Computed values

ordered GeS1.5Se0.5 in P3m1
functional: rev-vdW-DF2
cell volume per atom: 20.6 Å^3/atom

cinnabar-type mercuric selenide, +1.5% equibiaxial strain in (0001)
functional: PBE+D3(BJ)
lattice parameter a: 4.345 Å
cell parameter along the c axis: 9.653 Å
volumetric mass density: 8.826 g/cm^3
average distance from each atom to its closest neighbor: 2.548 Å
minimum distance from Hg to its nearest neighbors: 2.548 Å
longest Hg bond length in the first coordination shell: 2.548 Å
experimental value: unstrained HgSe (sphalerite, F-43m): density = 8.25 g/cm³

ordered Sn0.5Ge0.5S2 in I-4, under uniaxial strain of +2.4% in the [100] direction
functional: PBEsol
hole effective mass (harmonic mean over directions): 0.575 m0
energy difference ΔE with respect to the unstrained lattice: 0.490 meV per atom
uniaxial stress (tension positive): 0.346 GPa

Ruddlesden–Popper Nb2SrLi2O7 in I4/mmm, +1% equibiaxial strain in (001)
functional: PBE
cell volume per atom: 12.2 Å^3/atom
experimental value: unstrained Nb2SrLi2O7 (I4/mmm): volume = 11.76 Å³/atom (diffraction)

InS (indium monosulfide) in P-6m2, -1.5% equibiaxial strain in (0001)
functional: PBE+D3(BJ)
remark: without LO-TO splitting
ω_max(Γ): 300 1/cm
experimental value: unstrained InS (Pnnm): highest zone-centre phonon = 317.6 cm⁻¹ (single crystal, 300 K, Raman scattering)

B2 RuTi in Pm-3m
functional: PBEsol
cell volume per atom: 14.1 Å^3/atom
experimental value: volume = 14.42 Å³/atom (diffraction)

cubic BFO
functional: PBE
remark: doubtful: it includes the strain energy of another functional's geometry
structural energy difference relative to the C2/m form: 95.81 meV per atom

HgNI in P2_1/c, 4 GPa
functional: GLLB-SC
hole effective mass (harmonic mean over directions): 0.392 m0

defect chalcopyrite zinc indium selenide, -2% equibiaxial strain in (001)
functional: PBE
strain perpendicular to the (001) plane: 1.891 %

CsPbBr3 (cesium lead tribromide) in Amm2
functional: LDA
remark: doubtful: it includes the strain energy of another functional's geometry
enthalpy of formation: -1.51 eV per atom

RuZrBa2O6 in Fm-3m, -3% equibiaxial strain in (001)
functional: SevenNet-0 (machine-learned potential)
cell volume per atom: 13.8 Å^3/atom

CdZnSSe in P3m1
functional: HSEsol
theoretical minimum direct band gap: 1.606 eV
experimental value: Cd0.5Zn0.5S0.5Se0.5 (wurtzite, P63mc): band gap = 2.45 eV (film, 300 K, optical transmission)

Si5C3Ge2 in I-4m2, -0.8% equibiaxial strain in (001)
functional: PBEsol
N(E) within ~0.2 eV of EF: 0.231 states/eV per atom
⟨σ∥⟩ (tension positive): -1.622 GPa

LaB12Si in P4/mmm
functional: LDA
remark: doubtful: it includes the strain energy of another functional's geometry
enthalpy of formation: -0.03 eV per atom

Sn2Mg2GeO8 in C2/m
functional: PBE
electron band mass: 0.29 m0

Pb2ZrTiO6 in P4mm
functional: PET-MAD-S 1.6 (machine-learned potential)
cell volume per atom: 13.6 Å^3/atom